DFT results

formula; symmetry; system; method; remark; result; experiment
tetragonal CuAg3(110); P4/mmm; t_film = 8.0 Å; r2SCAN+SOC; doubtful; density of states within about 0.2 eV of the Fermi level 0.354 states/eV per atom; -
orthorhombic Sn4Ir; Ccce; -; r2SCAN; doubtful; density of states within about 0.2 eV of the Fermi level 0.357 states/eV per atom; -
monoclinic WTa2Ge3Si3(001); C2; t_film = 6.6 Å; HSE06; -; density of states within about 0.2 eV of the Fermi level 0.486 states/eV per atom; -
tetragonal CuUPO; P4/nmm; -; HSE06; -; "density of states within about 0.2 eV of the Fermi level 0.029 states/eV per atom; spin polarisation near the Fermi level 37.81 %; largest spin moment on one atom 1.693 μB"; ordered moment 2.42 μB (for U, 2 K, neutron powder diffraction)
Cu2Al; -; (001) film, about 8 Å thick ({0001} on the underlying hexagonal axes), with Sn for the outermost Al; TM; -; density of states within about 0.2 eV of the Fermi level 0.366 states/eV per atom; -
orthorhombic BiInMg2(100); Pmmn; t_film = 13.3 Å; r2SCAN; doubtful: the cells may differ in a second way, such as a distortion that only some of them made, so their differences needn't come from the stated change; density of states within about 0.2 eV of the Fermi level 0.442 states/eV per atom; -
hexagonal CoRu2(11-20); P-6m2; t_film = 4.0 Å; HSEsol; -; "density of states within about 0.2 eV of the Fermi level 0.381 states/eV per atom; spin polarisation near the Fermi level 18.16 %; largest spin moment on one atom 2.229 μB"; -
monoclinic calcium triphosphide; C2/m; -; r2SCAN; -; density of states within about 0.2 eV of the Fermi level 0.032 states/eV per atom; -
tetragonal Zn2Au4Ce(100); I4/mmm; t_film = 3.5 Å; r2SCAN+SOC; -; "density of states within about 0.2 eV of the Fermi level 0.648 states/eV per atom; largest spin moment on one atom 1.185 μB; largest orbital moment on one atom, in size 0.248 μB"; -
Zr4NbPd3; P4/mmm; (110) surface, 9.6 Å film; r2SCAN+D3(BJ); -; density of states within about 0.2 eV of the Fermi level 1.164 states/eV per atom; -
monoclinic Zn3Ni4Mn2(001); C2/m; t_film = 7.4 Å; HSE06; -; "density of states within about 0.2 eV of the Fermi level 0.361 states/eV per atom; spin polarisation near the Fermi level -16.51 %; largest spin moment on one atom 4.044 μB"; -
trigonal VTi3C2Sb2(11-20); P3m1; t_film = 8.0 Å; PBEsol; -; density of states within about 0.2 eV of the Fermi level 0.567 states/eV per atom; -
Al3CuNi; -; (11-20)-cut slab, with a thickness of about 8 Å; LDA; -; density of states within about 0.2 eV of the Fermi level 0.478 states/eV per atom; -
monoclinic SnSbTe3; P21/m; nanosheet, 2-layer-thick film; rVV10; -; density of states within about 0.2 eV of the Fermi level 0.570 states/eV per atom; -
hexagonal Sn5NiY3(10-10); P-62m; t_film = 6.6 Å; LDA; -; density of states within about 0.2 eV of the Fermi level 0.556 states/eV per atom; -
tetragonal Ti2ZrC3(110); I4/mmm; t_film = 8.9 Å; r2SCAN; -; density of states within about 0.2 eV of the Fermi level 0.163 states/eV per atom; -
orthorhombic Sn3PdPt2La2Ca(010); Amm2; t_film = 13.1 Å; HISS; -; density of states within about 0.2 eV of the Fermi level 0.340 states/eV per atom; -
triclinic SnNi8As2(001); P-1; t_film = 18.0 Å; HSE12s; -; density of states within about 0.2 eV of the Fermi level 0.400 states/eV per atom; -
rubidium superoxide; -; (100)-cut slab, ≈10 Å thick, Rb → Ba substitution at the outermost Rb sites; PBEsol; -; density of states within about 0.2 eV of the Fermi level 1.799 states/eV per atom; -
Ni; Fm-3m; (111) surface, 10.0 Å film; LDA; -; "density of states within about 0.2 eV of the Fermi level 1.797 states/eV per atom; spin polarisation near the Fermi level -80.25 %; largest spin moment on one atom 0.670 μB"; -
monoclinic NiPdY4(001); C2/c; t_film = 10.2 Å; r2SCAN; -; density of states within about 0.2 eV of the Fermi level 1.068 states/eV per atom; -
Pd2Au2Cu; C2/m; (110) surface, 14.1 Å film; HSE06; -; density of states within about 0.2 eV of the Fermi level 0.250 states/eV per atom; -
tetragonal Ru2MoNb3(110); P4/mmm; t_film = 9.0 Å; WC; doubtful; density of states within about 0.2 eV of the Fermi level 0.865 states/eV per atom; -
tetragonal Al4InY5(110); P4/mmm; t_film = 5.1 Å; r2SCAN; -; density of states within about 0.2 eV of the Fermi level 0.703 states/eV per atom; -
trigonal In2Te(0001); P-3m1; t_film = 22.1 Å; PBEsol; -; density of states within about 0.2 eV of the Fermi level 0.327 states/eV per atom; -
tetragonal CuPdPtHf(100); I-4m2; t_film = 4.0 Å; SOGGA; -; density of states within about 0.2 eV of the Fermi level 0.791 states/eV per atom; -
tetragonal Nb5Se4(110); I4/m; t_film = 7.0 Å; r2SCAN+SOC; doubtful: the average over energy may be far from the value at the Fermi level itself, and can even change the other way; density of states within about 0.2 eV of the Fermi level 0.712 states/eV per atom; -
orthorhombic chrome carbide(110); Cmcm; t_film = 10.7 Å; r2SCAN; -; density of states within about 0.2 eV of the Fermi level 0.783 states/eV per atom; -
rhombohedral Ga4Co3(0001); R-3m; t_film = 12.8 Å; v2-sregTM; -; density of states within about 0.2 eV of the Fermi level 0.672 states/eV per atom; -
Nb2IrPd; -; (110) film, about 8 Å thick, with V for the outermost Nb; r2SCAN; -; density of states within about 0.2 eV of the Fermi level 0.848 states/eV per atom; -
tetragonal Al5PtIr4; P4/mmm; -; r2SCAN+SOC; -; density of states within about 0.2 eV of the Fermi level 0.169 states/eV per atom; -
GdAu2In; Fm-3m; (110) surface, 4.9 Å film; PBEsol+SOC; -; "density of states within about 0.2 eV of the Fermi level 0.890 states/eV per atom; largest spin moment on one atom 6.698 μB; largest orbital moment on one atom, in size 0.151 μB"; -